Computed values

[r²SCAN] Zr6Sb2N (Amm2, orthorhombic): mean atomic volume = 20.6 Å^3/atom
[r²SCAN] NaTa3O8 (P21/c): mean atomic volume = 12.1 Å^3/atom [experimental value: NaTa3O8 (Ibam): volume 11.05 Å³/atom (diffraction)]
[HSE] Zr2Ti3Sn5O15 (Pmm2): calculated lowest direct bandgap = 2.48 eV, calculated band gap including spin-orbit coupling = 2.25 eV
[r²SCAN] Sr4Hf3O10 (I4/mmm, tetragonal): formation energy per atom = -3.57 eV/atom
[HSE] SrLa2SnO6 (R-3, rhombohedral): calculated band-gap energy = 5.36 eV
[r²SCAN] BeGeN2 (C222, orthorhombic): mass density = 4.95 g cm⁻³, energy above the convex hull of competing phases = -157 meV atom⁻¹, cohesive energy (E_coh) = 5.07 eV/atom
[r²SCAN] La2Ir3Sn5 (Ibam): magnetization M = 0.00 Bohr magnetons per atom
[derived from HSE06, and from the study of doping limits (r2SCAN, against HSE06's band edges)] Ag2ZnSiO4 (Pc, monoclinic): Fermi energy range ΔE_F between the two doping limits = 1.24 eV